{"formula": "ZnI2 (zinc iodide)", "sg": "P4_2/nmc", "xc": "HSE06@PBE", "calculated E_gap [eV]": 3.35, "experiment": "ZnI2 (I41/acd): band gap 4.75 eV"}
{"formula": "wurtzite GaP", "sg": "P63mc", "case": "(10-10) surface, 6.7 Å film", "xc": "HSE06@PBE", "calculated E_gap [eV]": 2.28, "experiment": "GaP (wurtzite, P63mc): band gap 2.13 eV (nanostructure, 4 K)"}